DFT results

Crystal & Space group & Case & Theory & Result & lab value \\
\hline
tantalum diselenide & R-3m, No. 166 & lattice fixed to that of TaS2 & r2SCAN+D3(BJ) & N(E) within ~0.2 eV of EF 0.440 states/eV per atom; Voigt–Reuss–Hill shear modulus 49.51 GPa; aggregate Young's modulus Y (VRH) 126.0 GPa; single-crystal elastic constant C11 197.9 GPa; single-crystal elastic constant C12 51.46 GPa; single-crystal elastic constant C13 47.59 GPa & - \\
Ga2Al2InN3As2 & Cm, No. 8 & - & DFT (PBEsol) & N(E) within ~0.2 eV of EF 0.053 states/eV per atom & - \\
CrTi4S4 & I4/m, No. 87 & lattice fixed to that of V4CrS4 & optPBE-vdW & N(E) within ~0.2 eV of EF 0.423 states/eV per atom & - \\
ScCu2Ga4 & I4/mmm & at 8 GPa & DFT (r2SCAN) & N(E) within ~0.2 eV of EF 0.360 states/eV per atom & - \\
Sn2Ag5 & P-1, No. 2 & - & r2SCAN-L & N(E) within ~0.2 eV of EF 0.318 states/eV per atom & - \\
Bi2AlSe4 & R-3m, No. 166 & - & vdW-DF3-opt1 & N(E) within ~0.2 eV of EF 0.329 states/eV per atom & - \\
CoRu2Nb & Pmm2, No. 25 & - & DFT (PBEsol) & N(E) within ~0.2 eV of EF 1.098 states/eV per atom & - \\
RhZnH6 & R-3, No. 148 & - & DFT (PBEsol) & N(E) within ~0.2 eV of EF 0.105 states/eV per atom & - \\
Nb2VCN2 & P-3m1, No. 164 & lattice fixed to that of TaNb2CN2 & DFT (PBEsol) & N(E) within ~0.2 eV of EF 0.654 states/eV per atom; spin polarization around the Fermi energy 13.31 %; largest atomic spin magnetic moment 0.386 μB & - \\
AlInNSb & P2_1/m, No. 11 & - & DFT (PBEsol) & N(E) within ~0.2 eV of EF 0.186 states/eV per atom; Voigt–Reuss–Hill shear modulus 23.18 GPa; aggregate Young's modulus Y (VRH) 60.62 GPa; Poisson's ratio from the Hill-averaged bulk and shear moduli 0.308; speed of sound (longitudinal, polycrystalline) 3.686 km s⁻¹; aggregate shear-wave velocity VS 1.943 km s⁻¹ & - \\
AlNiTi6 & Pm-3, No. 200 & under biaxial strain of -0.5% in the (001) plane & hybrid DFT (HSE06) & N(E) within ~0.2 eV of EF 0.770 states/eV per atom; strain energy per atom 0.503 meV per atom; mean biaxial stress (tension positive) -1.073 GPa & - \\
VCu3 & Fm-3m & - & SOGGA11 & N(E) within ~0.2 eV of EF 0.647 states/eV per atom; average band velocity magnitude at EF 2.500 10⁵ m/s & - \\
Ti3VCN & Amm2 & - & hybrid DFT (HSE06) & N(E) within ~0.2 eV of EF 0.333 states/eV per atom & - \\
IrTi6S2 & P-62m, No. 189 & - & rMS-RPBEl & N(E) within ~0.2 eV of EF 0.548 states/eV per atom & - \\
Ti2S3Te & P3m1, No. 156 & under 2 GPa & TM & N(E) within ~0.2 eV of EF 0.341 states/eV per atom & - \\
bismuth nickelate & R3m, No. 160 & - & DFT (r2SCAN) & N(E) within ~0.2 eV of EF 0.126 states/eV per atom; spin polarization around the Fermi energy 98.85 %; largest atomic spin magnetic moment 1.031 μB & BiNiO3 (P-1): ordered moment 1.76 μB (for Ni, 5 K, neutron powder diffraction) \\
RuNa2Br6 & R-3, No. 148 & lattice fixed to that of Ag2RuBr6 & optPBE-vdW & N(E) within ~0.2 eV of EF 0.622 states/eV per atom; spin polarization around the Fermi energy -99.49 %; largest atomic spin magnetic moment 1.372 μB & - \\
Cr4Mn2CAs & P-3m1 & - & hybrid DFT (HSE06) & N(E) within ~0.2 eV of EF 0.499 states/eV per atom & - \\
CoV & Pm-3m, No. 221 & uniaxially strained by +3% along [111], zero transverse strain & DFT-LDA & N(E) within ~0.2 eV of EF 1.408 states/eV per atom; average band velocity magnitude at EF 2.394 10⁵ m/s; spin polarization around the Fermi energy 37.19 %; largest atomic spin magnetic moment 1.113 μB; magnetocrystalline anisotropy energy (positive for an easy axis) 0.000 meV per atom; K_MCA (> 0 for an easy axis) 0.002 MJ/m³ & - \\
Pd3PtCo4 & R3m, No. 160 & - & DFT (PBEsol) & N(E) within ~0.2 eV of EF 0.992 states/eV per atom; spin polarization around the Fermi energy -57.22 %; largest atomic spin magnetic moment 1.876 μB & - \\
ZrSn2Se5Te & P3m1, No. 156 & - & rev-vdW-DF2 & N(E) within ~0.2 eV of EF 0.197 states/eV per atom & - \\
Bi5InSr2 & I4/mmm, No. 139 & I4/mmm before relaxation & HSE03 & N(E) within ~0.2 eV of EF 0.525 states/eV per atom & - \\
Ni5Co & C2/m, No. 12 & - & r2SCAN+SOC & N(E) within ~0.2 eV of EF 0.982 states/eV per atom; largest atomic spin magnetic moment 1.927 μB; maximum magnitude of the site-projected orbital moment 0.078 μB & - \\
Cu5Mg & P-62m, No. 189 & - & DFT (r2SCAN) & N(E) within ~0.2 eV of EF 0.284 states/eV per atom & - \\